Computed values

| compound | space group | system | functional | remark | result | measured |
|---|---|---|---|---|---|---|
| AlSc₂N₃ | P3̄m1 | (101̄0) biaxial strain, ε = +3% | PET-OMat-S (machine-learned potential) | - | average lattice thermal conductivity at 300 K 8.014 W/m-K; κph(300 K) perpendicular to the c axis 7.829 W/m-K; c-axis phonon thermal conductivity κph at T = 300 K 8.384 W/m-K; lattice thermal conductivity (κxx + κyy + κzz)/3 at 300 K with one isotope per element 8.015 W/m-K | - |
| calcium carbodiimide (CaCN₂) | R3̄m | using the CdCN₂ cell parameters | GGA-PBEsol | without LO-TO splitting | highest-frequency Γ mode without LO–TO splitting 2138 cm⁻¹ | unstrained CaCN2 (R-3m): highest zone-centre phonon 2031 cm⁻¹ (powder, IR absorption) |
| AlB₂N₂P | P3m1 | (0001) biaxial strain, ε = +0.75% | LAK | - | strain energy 1.360 meV atom⁻¹; half-trace of the in-plane stress tensor (compression negative) 3.486 GPa | - |
| indium metal (In) | I4/mmm | ε_[100] = +2%, uniaxial | AM05 | doubtful | strain energy -0.842 meV atom⁻¹ | - |
| KLiTe | P4/nmm | - | rev-vdW-DF2 | doubtful | hole effective mass (harmonic mean over directions) 0.620 mₑ | - |
| B4 magnesium selenide | - | at p = 3 GPa | GGA-PBE | - | calculated energy band gap 2.82 eV | MgSe (zinc blende, F-43m) at ambient pressure: band gap 4.05 eV (300 K) |
| PbMgSe₂ | R3̄m | - | PBE0@PBE | - | calculated energy band gap 1.70 eV | - |
| α-dilithium oxide | - | (111) biaxial strain, ε = +2.4% | GGA-PBEsol | - | average volume per atom 8.3 Å^3/atom | unstrained Li2O (Fm-3m): volume 8.26 Å³/atom (diffraction) |
| NiAs-type SnPt | P6₃/mmc | (0001) biaxial strain, ε = -1.2% | GGA-PBEsol | - | ρph(300 K) in the ab plane 6.213 uOhm cm; phonon-limited electrical resistivity ρc at 300 K 13.58 uOhm cm; λ 0.347; electron mean free path at 300 K 14.30 nm | - |
| ordered ZnSe₀.₅Te₀.₅ | P4̄m2 | - | PET-MAD-S 1.6 (machine-learned potential) | - | average volume per atom 25.6 Å^3/atom | - |
| CuCdP | P6₃/mmc | - | GGA-PBEsol | - | DOS near EF (about ±0.2 eV) 0.279 states/eV per atom; free-carrier plasma energy averaged over all directions 4.814 eV; ab-plane unscreened plasma frequency 4.861 eV; c-axis Drude plasma frequency 4.720 eV; mean ρ0 × λ over crystal directions 15.96 10⁻¹⁶ Ω m²; in-plane ρλ product 15.40 10⁻¹⁶ Ω m² | - |
| anatase (titanium(IV) oxide) | - | - | GW (G0W0@PBE) | - | calculated lowest direct bandgap 3.943 eV | smallest direct gap 3.5 eV (anatase) |
| Li3Sb | Fm-3m | +1% uniaxial strain along [111], other dimensions held | vdW-DF-cx | - | strain energy 1.155 meV atom⁻¹; uniaxial tensile stress (negative in compression) 0.879 GPa | - |
| HfSiC₂ | R3m | (0001) biaxial strain, ε = +2.4% | r2SCAN meta-GGA | doubtful | average electron effective mass 0.52 mₑ | - |
| cubic lanthanum dihydride | - | - | GGA-PBE | - | DOS near EF (about ±0.2 eV) 0.295 states/eV per atom; average vF 5.448 10⁵ m/s | - |
| LaNi2P2 | I4/mmm | - | GGA-PBEsol | - | average volume per atom 14.9 Å^3/atom | volume 15.47 Å³/atom (diffraction) |